Simulation summary

Calculations on the point defect P_{S} (site 2 of 6) in ScAs₃S₆ (P2₁/m) (1-in-24 replacement) with BEEF-vdW (remark: doubtful) yield a theoretical largest spacing between adjacent energy levels near the Fermi level of 0.318 eV. With r2SCAN+D4, we obtain for the point defect Arᵢ (q = 0) in CuSrNaF₆ (P312) (supercell of 27 atoms) a theoretical largest spacing between adjacent energy levels near the Fermi level of 4.712 eV and a theoretical electronic gap between occupied and empty levels of 1.717 eV. With r²SCAN, we obtain for the point defect In_{Ge} in CaIrO3-type magnesium metagermanate (25% In doping) a theoretical largest spacing between adjacent energy levels near the Fermi level of 2.806 eV and a theoretical electronic gap between occupied and empty levels of 0.000 eV. When undoped MgGeO3 (Pbca) is measured, the optical gap is 5.68 eV (polycrystal, 295 K, diffuse reflectance). With HSE, we obtain for Mo substituting for Mg in MgCN2 (R-3m) (1 in 13) a theoretical largest spacing between adjacent energy levels near the Fermi level of 1.510 eV, a theoretical electronic gap between occupied and empty levels of 1.297 eV, a net spin magnetization integrated over the cell of 2 Bohr magnetons and a maximum site-projected spin moment of 1.704 Bohr magnetons. Calculations on AlLaBaS₄ (P2₁/m) with HSE yield a theoretical largest spacing between adjacent energy levels near the Fermi level of 2.674 eV and a theoretical electronic gap between occupied and empty levels of 2.674 eV. With HSE, we obtain for the point defect Vac_{Se} (q = 0) (site 4 of 5) in SnGe₇Se₇Te (Pmm2) (supercell of 32 atoms) a theoretical largest spacing between adjacent energy levels near the Fermi level of 0.458 eV and a theoretical electronic gap between occupied and empty levels of 0.000 eV. With GGA-PBEsol, we obtain for the point defect Vac_{Ga} (q = 0) in Al₂GaAs₃ (Cmc2₁) (supercell of 72 atoms) a theoretical largest spacing between adjacent energy levels near the Fermi level of 1.083 eV and a theoretical electronic gap between occupied and empty levels of 0.000 eV. With HISS, we obtain for the point defect Cd_{Na} in Na₂CsAs (Pmmn) (1-in-16 replacement) (remark: doubtful: the moment doesn't fit the electron count, so bands are partly filled on this k-mesh) a theoretical largest spacing between adjacent energy levels near the Fermi level of 0.537 eV, a theoretical electronic gap between occupied and empty levels of 0.000 eV, a net spin magnetization integrated over the cell of 0.750 Bohr magnetons and a maximum site-projected spin moment of 0.102 Bohr magnetons. With DSH, we obtain for Mg2Zn4Se3Te3 (Cm) a theoretical largest spacing between adjacent energy levels near the Fermi level of 2.708 eV and a theoretical electronic gap between occupied and empty levels of 2.708 eV. With PBE0, we obtain for the point defect Vac_{Zn} (q = 0) (site 5 of 5) in Zn₅Cd₃Se₈ (Pmm2) (supercell of 32 atoms) (remark: doubtful: the moment doesn't fit the electron count, so bands are partly filled on this k-mesh) a theoretical largest spacing between adjacent energy levels near the Fermi level of 1.152 eV, a theoretical electronic gap between occupied and empty levels of 0.000 eV, a net spin magnetization integrated over the cell of 1 Bohr magnetons and a maximum site-projected spin moment of 0.230 Bohr magnetons. Calculations on the point defect W_{Al} in rhombohedral perovskite lanthanum aluminate (1-in-8 replacement) with HSE yield a theoretical largest spacing between adjacent energy levels near the Fermi level of 3.218 eV, a theoretical electronic gap between occupied and empty levels of 2.227 eV and a net spin magnetization integrated over the cell of 3 Bohr magnetons. Measurements on undoped LaAlO3 (R-3c) find a band gap of 5.6 eV (single crystal, optical measurement). Calculations on As substituting for Bi in BiInMn2O6 (R3) (1 in 4) with r2SCANh yield a theoretical largest spacing between adjacent energy levels near the Fermi level of 1.094 eV, a theoretical electronic gap between occupied and empty levels of 1.094 eV, a net spin magnetization integrated over the cell of 32 Bohr magnetons and a maximum site-projected spin moment of 4.239 Bohr magnetons. Calculations on the point defect Pb_{Zr} in tetragonal zirconia (1-in-8 replacement) with DFT-LDA yield a theoretical largest spacing between adjacent energy levels near the Fermi level of 2.797 eV and a theoretical electronic gap between occupied and empty levels of 2.797 eV. Experimentally, undoped ZrO2 (tetragonal, P42/nmc) has a band gap of 5.8 eV. Calculations on the point defect P_{Sb} (q = 0) (next to 4 Ga) in Ga₇InP₆Sb₂ (Pm) (supercell of 32 atoms) with r2SCANh yield a theoretical largest spacing between adjacent energy levels near the Fermi level of 1.345 eV and a theoretical electronic gap between occupied and empty levels of 1.345 eV. Calculations on the point defect Ga_{P} (q = 0) (site 2 of 2) in Ga₄NP₂As (Pm) (supercell of 32 atoms) with HSE yield a theoretical largest spacing between adjacent energy levels near the Fermi level of 0.438 eV and a theoretical electronic gap between occupied and empty levels of 0.438 eV. Calculations on the point defect Ga_{Zn} (site 4 of 6) in Zn₃MgS₂Se₂ (P3m1) (1-in-18 replacement) with HSE yield a theoretical largest spacing between adjacent energy levels near the Fermi level of 2.045 eV and a theoretical electronic gap between occupied and empty levels of 0.000 eV.